| Formula | Symmetry | System | Functional | Calculated VBM–CBM gap [eV] | experimental value |
|---|---|---|---|---|---|
| AlGa3Sb4 | P-43m | - | GGA-PBEsol | 0.3 | - |
| Ni2PAs | C2/m | (010) surface, 5.2 Å film | GGA-PBEsol | 0.0 | - |
| Al2 Ga1 In9 Se12 | P31m | - | vdW-DF2 | 0.5 | - |
| S1 Se1 Sn1 | P3m1 | - | PBE+D3(BJ) | 0.5 | S1 Se1 Sn1 (alloy, P-3m1): band gap 1.59 eV (nanostructure, diffuse reflectance) |